Simulation summary

Task: estimate the r²SCAN result for NaAgO2 (C2/c).
Answer: volume 14.8 Å³ per atom

Q: What does PBEsol give for GaAl2P2As (I-4m2) (+1.5% biaxial strain in the (001) plane)?
A: The volume is 21.4 Å³ per atom.

Task: estimate the r²SCAN result for MnNi7 (Fm-3m).
Answer: volume 10.8 Å³ per atom

Q: What does r²SCAN give for Ag4SiGeSe6 (Cm)?
A: The volume is 25.2 Å³ per atom.

Task: estimate the vdW-DF2 result for Cs3RbCu2P2 (Pm).
Answer: volume 35.0 Å³ per atom

Q: What does rev-vdW-DF2 give for Cs2RbKH4 (P4/mmm)?
A: The volume is 27.6 Å³ per atom.

Task: estimate the SCAN+rVV10 result for Sr3AsP (Pmmn).
Answer: volume 31.9 Å³ per atom

Task: estimate the r2SCAN+D3(BJ)-ATM result for SnGeSiO6 (P312) (-4.5% biaxial strain in the (0001) plane).
Answer: volume 9.0 Å³ per atom

Q: What does PBEsol give for YScIn2N4 (P4/mmm) (+3.6% biaxial strain in the (001) plane)?
A: The volume is 13.3 Å³ per atom.

Q: What does PET-OMAD-S+D3(BJ) (machine-learned potential) give for Rb2NaInI4 (P2/m)?
A: The volume is 39.4 Å³ per atom.

Q: What does N12-SX give for HgPbSe2 (P-4m2)?
A: The volume is 34.6 Å³ per atom.

Q: What does HSEsol give for SnGe5 (Imm2)?
A: The volume is 24.1 Å³ per atom.

Q: What does HSE12s give for Hf2MnAu (P4/mmm)?
A: The volume is 17.8 Å³ per atom.

Q: What does vdW-DF-cx give for KRbNa2Cd2Te4 (C222)?
A: The volume is 33.6 Å³ per atom.

Q: What does PBEsol give for MgScZr2C (P4/mmm)?
A: The volume is 18.9 Å³ per atom.

Q: What does LDA give for CdSnGe2As4 (I-4)?
A: The volume is 25.6 Å³ per atom.

Task: estimate the SevenNet-0 (machine-learned potential) result for HfPtCu2 (P4/mmm).
Answer: volume 15.6 Å³ per atom

Q: What does PET-OMat-S (machine-learned potential) give for PdNi2AgSn2 (Cmmm) (+0.8% biaxial strain in the (100) plane)?
A: The volume is 18.4 Å³ per atom.

As measured, unstrained GeS2 (I-42d) has a volume of 22.88 Å³/atom (diffraction).
Task: estimate the AM05 result for GeS2 (I-42d) (+2.4% biaxial strain in the (110) plane).
Answer: volume 25.5 Å³ per atom

Task: estimate the r2SCAN+SOC result for Cd4GeS5 (I4/mmm).
Answer: volume 20.2 Å³ per atom

Q: What does LDA give for Ca3SnSe4 (Pm-3m)?
A: The volume is 24.9 Å³ per atom.

Task: estimate the WC result for TaAlSn (Imma).
Answer: volume 22.6 Å³ per atom

As measured, BI3 (P63/m) at ambient pressure has a volume of 38.48 Å³/atom (diffraction).
Q: What does r2SCAN+D3(BJ) give for BI3 (P63/m) (at 8 GPa)?
A: The volume is 27.3 Å³ per atom.

Q: What does PBEsol give for ordered Cd0.25Mg0.75Te (Pmm2)?
A: The volume is 33.6 Å³ per atom.

Q: What does MACE-MPA-0 (machine-learned potential) give for K3Ta2PO9 (P-3m1)?
A: The volume is 11.5 Å³ per atom.

Q: What does PET-MAD-S 1.6 (machine-learned potential) give for Zr2TiVAs2 (Immm)?
A: The volume is 17.3 Å³ per atom.

Q: What does r²SCAN give for Ti2Nb4Ni5Ru (I4mm)?
A: The volume is 14.1 Å³ per atom.

Experimentally, Pt2Si (I4/mmm) has a volume of 15.49 Å³/atom (diffraction).
Q: What does rVV10 give for Pt2Si (Immm)?
A: The volume is 15.2 Å³ per atom.

Task: estimate the HSE06 result for WH (P63/mmc).
Answer: volume 8.7 Å³ per atom

Q: What does rVV10 give for In2SiGeS6 (Cm)?
A: The volume is 23.1 Å³ per atom.

Q: What does r²SCAN give for Pb3Sn3Se2Te4 (C2/m) (+3% biaxial strain in the (010) plane)?
A: The volume is 33.4 Å³ per atom.

Q: What does WC give for LiCaZn4Ga2Al2 (C222)?
A: The volume is 18.1 Å³ per atom.